Simulation summary

At the LAK level, Ge1 Sn1 (space group Pmma, #51) (uniaxially strained by -1.6% along [100]) (remark: doubtful) shows a density of electronic states g(E) within roughly 0.2 eV on either side of the Fermi level of 0.053 states/eV per atom.
At the PBE level, MoNiSi (space group F-43m) (on the lattice of NbNiSi) shows a density of electronic states g(E) within roughly 0.2 eV on either side of the Fermi level of 0.840 states/eV per atom, a mean Fermi speed of 1.877 10⁵ m/s, a spin polarization around the Fermi energy of 27.18 % and a largest on-site spin moment of 1.128 Bohr magnetons.
At the vdW-DF-C09 level, L12 TaIr<sub>3</sub> (space group Pm-3m, #221) ((001)-plane biaxial strain: +0.75%) shows a density of electronic states g(E) within roughly 0.2 eV on either side of the Fermi level of 0.372 states/eV per atom, a mean Fermi speed of 6.079 10⁵ m/s, a strain energy E<sub>s</sub> of 2.966 meV/atom and a half-trace of the in-plane stress tensor (compression negative) of 4.272 GPa.
According to PBEsol, TiCoAgAl (space group P4mm) has a density of electronic states g(E) within roughly 0.2 eV on either side of the Fermi level of 0.876 states/eV per atom, a G<sub>H</sub> of 55.59 GPa, a polycrystalline Young's modulus (Hill) of 147.8 GPa, a C11 of 195.7 GPa, a C12 of 117.3 GPa and a C13 of 124.0 GPa.
According to PBE, NiAs-type SnCu (space group P63/mmc) (+2.25% uniaxial strain along [0001]) has a density of electronic states g(E) within roughly 0.2 eV on either side of the Fermi level of 0.344 states/eV per atom, a mean Fermi speed of 10.87 10⁵ m/s and a tension-positive uniaxial stress of 2.598 GPa.
At the LDA level, Ti<sub>5</sub>Al<sub>2</sub>C<sub>3</sub> MAX phase ((0001)-plane biaxial strain: +3%) shows a density of electronic states g(E) within roughly 0.2 eV on either side of the Fermi level of 0.310 states/eV per atom and a half-trace of the in-plane stress tensor (compression negative) of 10.94 GPa.
At the LDA level, a two-dimensional crystal of Br2 Co1 O2 Ti1 (uniaxial strain of +2% in the sheet plane, transverse to the shortest primitive vector, no Poisson relaxation) shows a density of electronic states g(E) within roughly 0.2 eV on either side of the Fermi level of 0.638 states/eV per atom, a spin polarization around the Fermi energy of -85.61 % and a largest on-site spin moment of 2.387 Bohr magnetons.
At the PBEsol+D3(BJ)-ATM level, C1 S2 Ti2 (space group I4/mmm, #139) (under 6 GPa pressure) (remark: doubtful) shows a density of electronic states g(E) within roughly 0.2 eV on either side of the Fermi level of 0.300 states/eV per atom.
According to r2SCAN, Co1 Mn1 Ni1 Pd1 (space group Pmm2, #25) ((100)-plane biaxial strain: +2.25%) has a density of electronic states g(E) within roughly 0.2 eV on either side of the Fermi level of 0.565 states/eV per atom, a mean Fermi speed of 4.139 10⁵ m/s, a spin polarization around the Fermi energy of -51.69 % and a largest on-site spin moment of 3.673 Bohr magnetons.
At the LDA level, ZrSe2 (space group I41/amd) shows a density of electronic states g(E) within roughly 0.2 eV on either side of the Fermi level of 0.103 states/eV per atom.
According to TPSS, As2 Pd2 Sr1 (space group I4/mmm, #139) (under 8 GPa pressure) has a density of electronic states g(E) within roughly 0.2 eV on either side of the Fermi level of 0.358 states/eV per atom.
According to PBEsol, CrB-type CaSi (space group Cmcm, #63) (under 4 GPa pressure) has a density of electronic states g(E) within roughly 0.2 eV on either side of the Fermi level of 0.459 states/eV per atom and a melting temperature of 1732 K. When CaSi (Cmcm) at ambient pressure is measured, the melting point is 1324 °C.
At the PBEsol level, WC-type NbN (space group P-6m2) (at 3 GPa) shows a density of electronic states g(E) within roughly 0.2 eV on either side of the Fermi level of 0.118 states/eV per atom.
According to WC, WC-type MoN (space group P-6m2, #187) ((0001)-plane biaxial strain: +3%) has a density of electronic states g(E) within roughly 0.2 eV on either side of the Fermi level of 0.560 states/eV per atom and a mean Fermi speed of 5.998 10⁵ m/s.
According to PBE+D2, Al6 Cu2 Ru1 (space group I4/mmm, #139) has a density of electronic states g(E) within roughly 0.2 eV on either side of the Fermi level of 0.397 states/eV per atom.
At the PBEsol level, TaNb4N5 (space group Amm2) (+1.6% biaxial strain in the (001) plane) shows a density of electronic states g(E) within roughly 0.2 eV on either side of the Fermi level of 0.088 states/eV per atom, a strain energy E<sub>s</sub> of 11.83 meV/atom and a half-trace of the in-plane stress tensor (compression negative) of 11.36 GPa.
At the PBE level, SrEu3O4 (space group Pm-3m) shows a density of electronic states g(E) within roughly 0.2 eV on either side of the Fermi level of 0.564 states/eV per atom, a spin polarization around the Fermi energy of 85.20 %, a G<sub>H</sub> of 61.66 GPa, a polycrystalline Young's modulus (Hill) of 151.3 GPa, a C11 of 187.4 GPa and a C12 of 44.96 GPa.
According to rVV10, Au2 Co1 Pd3 Sn2 (space group Pmm2, #25) (remark: not the ground state) has a density of electronic states g(E) within roughly 0.2 eV on either side of the Fermi level of 0.638 states/eV per atom, a spin polarization around the Fermi energy of -32.25 % and a largest on-site spin moment of 1.328 Bohr magnetons.
At the AM05 level, Ag1 Al1 (space group R-3m, #166) shows a density of electronic states g(E) within roughly 0.2 eV on either side of the Fermi level of 0.339 states/eV per atom and a mean Fermi speed of 9.072 10⁵ m/s.
At the PBEsol level, Hf2 Y1 Zr1 (space group Pmm2, #25) shows a density of electronic states g(E) within roughly 0.2 eV on either side of the Fermi level of 0.821 states/eV per atom and a mean Fermi speed of 2.787 10⁵ m/s.
At the RPBE level, PtNi2Si6 (space group I4/mmm) (at 4.5 GPa) shows a density of electronic states g(E) within roughly 0.2 eV on either side of the Fermi level of 0.279 states/eV per atom.
According to rev-vdW-DF2, Pd2 Si1 (space group P6<sub>3</sub>/mmc, #194) (at the lattice parameters of Ni<sub>2</sub>Si) has a density of electronic states g(E) within roughly 0.2 eV on either side of the Fermi level of 0.327 states/eV per atom.
According to PBE, NbWO4 (space group Cmmm) (remark: doubtful: the average over energy may be far from the value at the Fermi level itself, and can even change the other way) has a density of electronic states g(E) within roughly 0.2 eV on either side of the Fermi level of 0.498 states/eV per atom.
At the PBEsol level, ThCr2Si2-type LaCo<sub>2</sub>P<sub>2</sub> shows a density of electronic states g(E) within roughly 0.2 eV on either side of the Fermi level of 0.741 states/eV per atom, a spin polarization around the Fermi energy of 35.82 % and a largest on-site spin moment of 0.391 Bohr magnetons. Experiment gives it an ordered moment of 0.46 μB (single crystal, for Co, 2 K, spontaneous magnetisation per Co).
At the PBE+D3(BJ) level, Zn5Ge (space group R32) (+2.25% biaxial strain in the (0001) plane) shows a density of electronic states g(E) within roughly 0.2 eV on either side of the Fermi level of 0.305 states/eV per atom.
At the r2SCAN level, Mo3 Nb1 (space group Cmmm, #65) shows a density of electronic states g(E) within roughly 0.2 eV on either side of the Fermi level of 0.470 states/eV per atom and a mean Fermi speed of 7.307 10⁵ m/s.
According to PBEsol, N1 Ta1 Ti1 (space group P31m, #157) has a density of electronic states g(E) within roughly 0.2 eV on either side of the Fermi level of 0.429 states/eV per atom.
At the PBE+rVV10L level, S3 Se1 Sn1 Zr1 (space group P3m1, #156) (at the lattice parameters of VSnS<sub>3</sub>Se) shows a density of electronic states g(E) within roughly 0.2 eV on either side of the Fermi level of 0.087 states/eV per atom.
According to PBE, Cd1 In2 O6 Si1 (space group P4/mmm, #123) (under 4 GPa pressure) has a density of electronic states g(E) within roughly 0.2 eV on either side of the Fermi level of 0.203 states/eV per atom.
According to PBEsol, PdSi (space group Pm-3m) has a density of electronic states g(E) within roughly 0.2 eV on either side of the Fermi level of 0.338 states/eV per atom, a mean Fermi speed of 9.327 10⁵ m/s, a G<sub>H</sub> of 30.58 GPa, a polycrystalline Young's modulus (Hill) of 86.76 GPa, a C11 of 199.6 GPa and a C12 of 166.8 GPa.
According to WC, TiNiSi2 (space group P4/mmm) (+1% uniaxial strain along [001]) has a density of electronic states g(E) within roughly 0.2 eV on either side of the Fermi level of 0.478 states/eV per atom.
At the PBEsol level, In1 Na1 O1 (space group P4/mmm, #123) ((110)-plane biaxial strain: +1.5%) shows a density of electronic states g(E) within roughly 0.2 eV on either side of the Fermi level of 0.221 states/eV per atom, a strain energy E<sub>s</sub> of 3.427 meV/atom and a half-trace of the in-plane stress tensor (compression negative) of 2.292 GPa.